Simulation summary

[MACE-MPA-0 (machine-learned potential)] HfZrSe4 (I-4m2), at 3 GPa: volume per atom = 24.9 Å^3/atom
[GGA-PBEsol] ordered Na0.25Li0.75H (Pmmm), -0.75% biaxial strain in the (100) plane: volume per atom = 9.4 Å^3/atom
[rev-vdW-DF2] SnGeTe2 (Pmn21), at 4 GPa: volume per atom = 26.9 Å^3/atom
[GGA-PBE] FeCo3 (Pmm2), -1% biaxial strain in the (010) plane: volume per atom = 11.0 Å^3/atom
[GGA-PBEsol] ordered AlTe0.25Se0.25S0.5 (Fmm2): volume per atom = 22.6 Å^3/atom
[PET-OMat-S (machine-learned potential)] TaVCo2 (P4/mmm): volume per atom = 13.1 Å^3/atom
[GGA-PBEsol] Sc4RuZnGa2 (R-3m): volume per atom = 17.4 Å^3/atom
[GFN1-xTB (tight binding)] tsumoite (bismuth monotelluride), -1.6% biaxial strain in the (0001) plane: volume per atom = 30.6 Å^3/atom; vs lab value: unstrained BiTe (P-3m1): volume 33.89 Å³/atom (diffraction)
[MACE-MPA-0 (machine-learned potential)] Ta6NbC7 (R-3m): volume per atom = 11.2 Å^3/atom
[GGA-PBEsol] Hf2Ti3SiCN3 (Imm2), at 6 GPa: volume per atom = 12.1 Å^3/atom
[MACE-MPA-0 (machine-learned potential)] TaNb2MoCo8 (R3m), -2% biaxial strain in the (0001) plane: volume per atom = 12.4 Å^3/atom
[r²SCAN] Ba3HfSn2O9 (P4/mmm): volume per atom = 14.2 Å^3/atom
[r²SCAN] GaAl2As3 (Imm2): volume per atom = 22.8 Å^3/atom
[PET-OMAD-S (machine-learned potential)] InGa3N3As (P3m1), -1.2% uniaxial strain along [0001]: volume per atom = 14.8 Å^3/atom
[GGA-PBE] NbTiN (Pmn21): volume per atom = 12.9 Å^3/atom
[GFN1-xTB (tight binding)] AlB7P8 (P-6m2), at 3 GPa: volume per atom = 15.4 Å^3/atom
[GGA-PBE] ordered Sn0.5Si0.25Ge0.25O2 (Immm), +3% biaxial strain in the (001) plane: volume per atom = 11.3 Å^3/atom
[GGA-PBEsol] cotunnite-type calcium dihydride (Pnma): volume per atom = 11.4 Å^3/atom; vs lab value: volume 12.25 Å³/atom (150 K, diffraction)
[PET-OMAD-S (machine-learned potential)] B2 YRh (Pm-3m): volume per atom = 19.3 Å^3/atom; vs lab value: volume 19.77 Å³/atom (diffraction)
[SevenNet-0 (machine-learned potential)] ordered W0.5Mo0.5O3 (Pc): volume per atom = 14.3 Å^3/atom
[GGA-PBEsol] Hf3CrN4 (Pm-3m): volume per atom = 11.0 Å^3/atom
[LAK] gold (Au) (Im-3m): volume per atom = 19.3 Å^3/atom; vs lab value: Au (Fm-3m): volume 16.88 Å³/atom (293 K, diffraction)
[Stillinger-Weber (force field)] Zn3SeTe2 (P3m1): volume per atom = 26.5 Å^3/atom
[PBE+U] SrCrGeO5 (C2/c): volume per atom = 12.8 Å^3/atom
[GGA-PBEsol] Ag3CuNi2Sn2 (Pm), +1% uniaxial strain along [001]: volume per atom = 15.5 Å^3/atom
[rigid-ion Morse (force field)] ordered Ba0.5Sr0.5TiO3 (Amm2), -4.5% uniaxial strain along [001]: volume per atom = 12.2 Å^3/atom
[GGA-PBE] Re (P63/mmc), +2% uniaxial strain along [0001]: volume per atom = 15.1 Å^3/atom
[r²SCAN] CdSnSSe (Amm2), at 6 GPa: volume per atom = 21.9 Å^3/atom
[PBE+D3(BJ)] ordered W0.5Mo0.5S2 (P-6m2), -1% uniaxial strain along [1-100]: volume per atom = 17.2 Å^3/atom
[r²SCAN] CuAl3 (Pm-3m): volume per atom = 14.7 Å^3/atom
[rigid-ion Morse (force field)] rutile GeO2 (P42/mnm), +0.8% biaxial strain in the (001) plane: volume per atom = 9.5 Å^3/atom; vs lab value: unstrained GeO2 (P42/mnm): volume 9.22 Å³/atom (diffraction)
[r²SCAN+D3(BJ)] NbMo3S7Se (Pm), -3% biaxial strain in the (001) plane: volume per atom = 17.6 Å^3/atom